First-principles data

When ordered Cd0.5Zn0.5O (space group Cm) is calculated with PBE, the mean atomic volume is 15 A^3/atom.
When Sc2InGaSe6 (space group R3) ((0001) biaxial strain, ε = +2%) is calculated with PBEsol, the mean atomic volume is 24 A^3/atom.
When AuAgIn3 (space group C2) is calculated with PBE, the mean atomic volume is 24 A^3/atom.
When AlB4N5 (space group R3m) ((10-10) biaxial strain, ε = +1%) is calculated with GFN1-xTB (tight binding), the mean atomic volume is 7 A^3/atom.
When tetragonal lanthanum dicarbide (space group I4/mmm) (uniaxial strain ε = +0.8% along [001]) is calculated with MACE-MPA-0 (machine-learned potential), the mean atomic volume is 17 A^3/atom. In the lab, unstrained LaC2 (I4/mmm) shows a volume of 16.95 Å³/atom (diffraction).
When AlBN2 (space group P3m1) is calculated with r2SCAN, the mean atomic volume is 8 A^3/atom.
When InAlN2 (space group R3m) (at 1 GPa) is calculated with PBEsol, the mean atomic volume is 13 A^3/atom.
When filled skutterudite LaFe4P12 (uniaxial strain ε = -1.6% along [111]) is calculated with PET-OMAD-S (machine-learned potential), the mean atomic volume is 14 A^3/atom. When unstrained LaFe4P12 (Im-3) is measured, the volume is 14.13 Å³/atom (diffraction).
We ran rev-vdW-DF2 on TiSn2S5Se (space group P3m1) (+0.75% uniaxial strain along [0001]) and found that its mean atomic volume is 22 A^3/atom.
We ran SevenNet-0 (machine-learned potential) on LaYAl2O6 (space group I-42m) (at 8 GPa) and found that its mean atomic volume is 10 A^3/atom.
When W2MoVS8 (space group Pmm2) is calculated with PBE+D3(BJ), the mean atomic volume is 17 A^3/atom.
We ran LDA on columbite calcium metaniobate ((001) biaxial strain, ε = +1.5%) and found that its mean atomic volume is 12 A^3/atom. Experiment gives unstrained CaNb2O6 (Pbcn) a volume of 12.41 Å³/atom (diffraction).
We ran LDA on PbZnS2 (space group P3m1) and found that its mean atomic volume is 25 A^3/atom.
When fluorite-type platinum dialuminide is calculated with SevenNet-0 (machine-learned potential), the mean atomic volume is 18 A^3/atom. When it is measured, the volume is 17.20 Å³/atom (diffraction).
We ran PBEsol on alpha-cristobalite silicon dioxide (space group P4_12_12) ((001) biaxial strain, ε = -0.75%) and found that its mean atomic volume is 15 A^3/atom. When unstrained SiO2 (P41212) is measured, the volume is 14.40 Å³/atom (338 K, diffraction).
We ran PET-OMAD-S (machine-learned potential) on InGaN2 (space group P3m1) and found that its mean atomic volume is 13 A^3/atom.